Simulation summary

formula; symmetry; method; result; expt.
GaZnMn; Cmcm; r2SCAN meta-GGA; maximum spin moment within an atomic sphere 3.47 Bohr magnetons; -
MnPt8Ga2; C2/m; r2SCAN meta-GGA; maximum spin moment within an atomic sphere 4.05 Bohr magnetons; -
Y₅Ca; P4/mmm; r2SCAN meta-GGA; maximum spin moment within an atomic sphere 0.53 Bohr magnetons; -
MnGaSe3; C2/m; r2SCAN+rVV10; maximum spin moment within an atomic sphere 3.82 Bohr magnetons; -
HfMnGe; I4/mmm; r2SCAN meta-GGA; "maximum spin moment within an atomic sphere 3.51 Bohr magnetons; mean spin-splitting energy over the uppermost 1 eV of the occupied bands 0.310 eV; average spin splitting within 1 eV above the conduction band minimum 0.34 eV; highest degree of spin polarisation of an electric current 41 %; total energy of the lowest non-AM ordering minus that of the lowest AM ordering 14 meV per magnetic atom"; -
RhZnMgO₄; Imma; r2SCAN meta-GGA; "maximum spin moment within an atomic sphere 0.51 Bohr magnetons; mean spin-splitting energy over the uppermost 1 eV of the occupied bands 0.038 eV; average spin splitting within 1 eV above the conduction band minimum 0.005 eV; highest degree of spin polarisation of an electric current 20 %; total energy of the lowest non-AM ordering minus that of the lowest AM ordering 3.5 meV per magnetic atom"; -
VCa₂O₃; P3̄m1; r2SCAN+U; maximum spin moment within an atomic sphere 2.22 Bohr magnetons; -
SrCaBiCmO₆; P1̄; r2SCAN meta-GGA; maximum spin moment within an atomic sphere 6.29 Bohr magnetons; -
Fe₂CsP₆O₁₈; C2/m; r2SCAN+U; "maximum spin moment within an atomic sphere 3.82 Bohr magnetons; total energy of the lowest non-AM ordering minus that of the lowest AM ordering -1.7 meV per magnetic atom"; -
In₆ZrSc₅; Immm; r2SCAN meta-GGA; maximum spin moment within an atomic sphere 0.66 Bohr magnetons; -
SnFeMn₂; Imm2; r2SCAN meta-GGA; maximum spin moment within an atomic sphere 3.73 Bohr magnetons; -
NaMo₂P₃O₁₂; C2; r2SCAN+U; "maximum spin moment within an atomic sphere 1.12 Bohr magnetons; total energy of the lowest non-AM ordering minus that of the lowest AM ordering -2.8 meV per magnetic atom"; -
MnPb₂NaF₁₁; C2/m; r2SCAN+U; maximum spin moment within an atomic sphere 4.14 Bohr magnetons; -
Y2Ti4Co3N3; C2/c; r2SCAN meta-GGA; "maximum spin moment within an atomic sphere 1.46 Bohr magnetons; total energy of the lowest non-AM ordering minus that of the lowest AM ordering -23 meV per magnetic atom"; -
RuK₂Cl₂F₄; C2/m; r2SCAN meta-GGA; maximum spin moment within an atomic sphere 1.18 Bohr magnetons; -
FeCsF₄; Pmma; r2SCAN+U; "maximum spin moment within an atomic sphere 4.02 Bohr magnetons; total energy of the lowest non-AM ordering minus that of the lowest AM ordering -53 meV per magnetic atom"; -
Mn₄Sr₇O₁₅; P2₁/c; r2SCAN+U; "maximum spin moment within an atomic sphere 2.49 Bohr magnetons; total energy of the lowest non-AM ordering minus that of the lowest AM ordering -6.0 meV per magnetic atom"; -
Be₂Gd₂GeO₇; P4̄2₁m; r2SCAN meta-GGA; "maximum spin moment within an atomic sphere 6.87 Bohr magnetons; mean spin-splitting energy over the uppermost 1 eV of the occupied bands 0.009 eV; average spin splitting within 1 eV above the conduction band minimum 0.002 eV; total energy of the lowest non-AM ordering minus that of the lowest AM ordering 0.0 meV per magnetic atom"; -
GaRh₅V₂; Pbam; r2SCAN meta-GGA; "maximum spin moment within an atomic sphere 0.78 Bohr magnetons; total energy of the lowest non-AM ordering minus that of the lowest AM ordering -17 meV per magnetic atom"; -
NiMgPbF₆; P3̄1c; r2SCAN+U; maximum spin moment within an atomic sphere 1.75 Bohr magnetons; -
V₁₀SrO₁₅; Cmce; r2SCAN+U; "maximum spin moment within an atomic sphere 1.73 Bohr magnetons; total energy of the lowest non-AM ordering minus that of the lowest AM ordering 0.0 meV per magnetic atom"; -
CaCrC; P4/nmm; r2SCAN+rVV10; maximum spin moment within an atomic sphere 0.99 Bohr magnetons; -
IrRh₂Cr; Ama2; r2SCAN meta-GGA; "maximum spin moment within an atomic sphere 2.40 Bohr magnetons; total energy of the lowest non-AM ordering minus that of the lowest AM ordering -32 meV per magnetic atom"; -
Mn₃ZnO₆; P2₁/c; r2SCAN+U; "maximum spin moment within an atomic sphere 3.35 Bohr magnetons; total energy of the lowest non-AM ordering minus that of the lowest AM ordering -13 meV per magnetic atom"; -
Ir₃MnY₂Si₄; P4̄m2; r2SCAN meta-GGA; maximum spin moment within an atomic sphere 3.30 Bohr magnetons; -
Co₂CrW; P4/mmm; r2SCAN meta-GGA; "maximum spin moment within an atomic sphere 1.46 Bohr magnetons; total energy of the lowest non-AM ordering minus that of the lowest AM ordering -4.8 meV per magnetic atom"; -
Bi₂FeNb₄; I4/mcm; r2SCAN meta-GGA; maximum spin moment within an atomic sphere 2.45 Bohr magnetons; -
Ta₃GdO₉; P2₁/m; r2SCAN meta-GGA; maximum spin moment within an atomic sphere 6.89 Bohr magnetons; -
Gd₄N₂Se₃; C2/m; r2SCAN meta-GGA; maximum spin moment within an atomic sphere 6.84 Bohr magnetons; -
CoAc₂PbO₆; P2₁/c; r2SCAN+U; "maximum spin moment within an atomic sphere 2.60 Bohr magnetons; total energy of the lowest non-AM ordering minus that of the lowest AM ordering -1.4 meV per magnetic atom"; -
PtMnSb₆; C2/m; r2SCAN+rVV10; "maximum spin moment within an atomic sphere 3.20 Bohr magnetons; mean spin-splitting energy over the uppermost 1 eV of the occupied bands 0.139 eV; average spin splitting within 1 eV above the conduction band minimum 0.090 eV; highest degree of spin polarisation of an electric current 5 %; total energy of the lowest non-AM ordering minus that of the lowest AM ordering 49 meV per magnetic atom"; -
Cu₂GdSi₂; I4/mmm; r2SCAN meta-GGA; maximum spin moment within an atomic sphere 7.08 Bohr magnetons; ordered moment = 7.2 μB (for Gd, give or take 0.4, at 2 K)